Crystal  Space group  System  Method  Result  measured
Ba3SbP  No. 14  substitutional S impurity at the P site  the study of a defect in HSE06 (with r2SCAN+rVV10's lattice and size correction)  deepest defect level from the nearest band edge (HSE06) 0.14 eV; S donor level below the conduction band minimum (HSE06) 0.14 eV  -
K2SnSb2Se6  P-3  -  r2SCAN+rVV10  ρ_calc 4.56 g/cm3; energy above the convex hull of competing phases 8 meV atom⁻¹; cohesive energy 3.17 eV atom⁻¹  -
TiTcN2  Pmmn  -  DFT-r2SCAN  magnetic moment 0.00 μ_B/atom  -
half-Heusler YNiSb  -  -  r2SCANh  ΔEf -1.05 eV atom⁻¹  -
TlSmF4  Pnma  -  DFT-r2SCAN  B0 62 GPa  -
KSbP2S6  No. 4  -  DFT-HSE06  calculated E_gap 3.11 eV  optical gap = 2.9 eV (give or take 0.1, at room temperature, by diffuse reflectance, on a powder)
Sr5Hg3  No. 140  -  DFT-r2SCAN  calculated E_gap 0.00 eV  -
RhPd5  P-3m1  -  r2SCAN+rVV10  magnetic moment 0.52 μ_B/atom  -
Ac2SnTe  I41/amd  -  DFT-r2SCAN  ρ_calc 7.36 g/cm3; energy above the convex hull of competing phases -23 meV atom⁻¹; cohesive energy 4.54 eV atom⁻¹; electronic density of states at the Fermi level N(EF) 0.12 per eV per atom  -
HgZn3Se4  No. 215  -  DFT-r2SCAN  B0 61 GPa  -
BiSbS3  No. 62  -  r2SCAN+rVV10  ρ_calc 5.68 g/cm3; energy above the convex hull of competing phases 4 meV atom⁻¹; cohesive energy 3.30 eV atom⁻¹  -
NaAuGa3  No. 107  -  r2SCAN+rVV10  relative area of the {001} form in the equilibrium morphology 2.3 %  -
ZrPdGe  Pnma  neutral Pd vacancy, Pd-rich  DFT-r2SCAN  defect formation enthalpy ΔHf 2.14 eV  -
PrTh  No. 166  -  DFT-r2SCAN  ρ_calc 9.05 g/cm3; energy above the convex hull of competing phases 14 meV atom⁻¹; electronic density of states at the Fermi level N(EF) 1.08 per eV per atom  -
Ba2MgAl7  No. 115  -  r2SCAN+rVV10  ρ_calc 3.35 g/cm3; energy above the convex hull of competing phases 1 meV atom⁻¹; cohesive energy 3.51 eV atom⁻¹; electronic density of states at the Fermi level N(EF) 0.23 per eV per atom  -
BiScSe3  No. 160  -  vdW-DF3-opt2  ρ_calc 6.23 g/cm3; energy above the convex hull of competing phases 42 meV atom⁻¹  -
Cd2SeS  No. 156  -  r2SCAN+D4  shear modulus G 15 GPa; Young's modulus of elasticity 42 GPa  -
Ba3Nb2O7  I4/mmm  -  r2SCAN+rVV10  shear modulus G 71 GPa; Young's modulus of elasticity 184 GPa  -
Ni5Pt4  No. 139  -  r2SCAN+rVV10  magnetic moment 0.65 μ_B/atom  -
SbAs (antimony arsenide)  No. 160  -  r2SCAN+D4  elongation of the equilibrium crystal shape 1; equilibrium morphology flatness 1.75; Wulff area fraction of the main facet family 58 %; weighted surface energy of the Wulff shape 0.40 J m-2; formation energy E_f of 5 nm NPs 0.086 eV atom⁻¹; sphericity Ψ of the equilibrium particle shape 0.83  -
Sr2LaAu3  No. 65  (010) surface  RPBE  RPBE adsorption energy of N 0.40 eV  -
BiBO3 (bismuth orthoborate)  No. 14  -  G0W0 with spin-orbit coupling  calculated E_gap 4.67 eV  -
ZnInON  Pca21  (010) surface  DFT-r2SCAN  specific surface energy 0.90 J m-2  -
MgHgSe2  No. 122  -  the study of doping limits (r2SCAN+rVV10, against HSE06's band edges)  p-type pinning level E_pin − E_VBM 0.29 eV; n-type doping limit below the conduction band minimum -0.203 eV  -
Ca3Ag3In8  No. 71  (012) surface  DFT-r2SCAN  specific surface energy 0.76 J m-2  -
stolzite (PWO)  -  -  DFT-r2SCAN  γ_(001) for the most stable termination 0.36 J m-2  -
SmCuAl3  No. 107  (103) surface  DFT-r2SCAN  specific surface energy 1.53 J m-2  -
Y4As2O  No. 139  (101) surface  r2SCAN+rVV10  vacuum work function 3.04 eV  -
Fe2GeO4  Fd-3m  -  r2SCAN+U  fully quasiharmonic direction-averaged coefficient of linear thermal expansion at 300 K (r²SCAN+U) 6.7 ×10⁻⁶ K⁻¹; fraction of the positive contribution to thermal expansion canceled by modes with negative Grüneisen parameters at 300 K (r2SCAN+U) 1 %  -
Zn16Al16O15N16Se  No. 8  -  r2SCANh  bandgap calculated with spin–orbit coupling (SOC) 2.92 eV; ρ_calc 4.67 g/cm3; energy above the convex hull of competing phases 53 meV atom⁻¹  -
BiScO4  P2/c  -  DFT-PBEsol  shear modulus G 63 GPa; Young's modulus of elasticity 165 GPa  -
Ag4Sn3Se8  No. 166  -  r2SCAN+rVV10  ρ_calc 6.41 g/cm3; energy above the convex hull of competing phases 27 meV atom⁻¹; cohesive energy 3.27 eV atom⁻¹; electronic density of states at the Fermi level N(EF) 0.21 per eV per atom  -